r²SCAN+SOC run on In4PAs2Sb (Cmmm, no. 65) finished: density of states within about 0.4 eV of the Fermi level = 0.450 states/eV per atom
HSE06@PBE run on wurtzite AlN(10-10), d_slab = 10.8 Å finished: calculated smallest direct gap = 4.036 eV; vs observed: bulk AlN (adamantine, P63mc): band gap 6.2 eV (300 K)
DFT-LDA run on sulvanite-type Cu3TaSe4 finished: calculated band gap = 1.5 eV; vs observed: band gap 2.35 eV (sulvanite)
r2SCAN meta-GGA run on RuCuAl4 (R-3m, no. 166), neutral V_Al defect (10-fold site), 24-atom cell, chemical potentials of the pure elements finished: formation energy = 2.6 eV
GGA-PBE run on YAl2N3 (P-3m1) finished: lattice constant a = 3.110 Å, lattice constant c = 7.559 Å, density = 4.849 g/cm³, mean distance to the nearest neighbour = 2.157 Å, shortest distance between two atoms = 2.117 Å
GGA-PBEsol run on Ru2Cu3Al5(110) (C2/m, no. 12), d_slab = 7.9 Å finished: calculated band gap = 0.0 eV
GGA-PBE run on ordered Sc0.25Al0.75N (Pm-3m, no. 221) finished: volume = 9 Å³ per atom
r2SCAN meta-GGA run on SbAs (R3m) finished: volume = 26 Å³ per atom; vs observed: SbAs (R-3m): volume 25.35 Å³/atom (diffraction)
DFT-LDA run on ordered Ga0.5Al0.5As(11-20) (P3m1, no. 156), d_slab = 8.0 Å finished: electron affinity = 4.0 eV
r2SCAN meta-GGA run on eta-AuSn4 (Ccce), (001) surface, 9.8 Å film finished: density of states within about 0.2 eV of the Fermi level = 0.428 states/eV per atom
GGA-PBEsol run on RuIrZnSn(110) (P4mm, no. 99), d_slab = 6.6 Å finished: density of states within about 0.2 eV of the Fermi level = 0.985 states/eV per atom
GGA-PBEsol run on PdNiBi2(11-20) (P-3m1, no. 164), d_slab = 6.3 Å finished: density of states within about 0.2 eV of the Fermi level = 0.824 states/eV per atom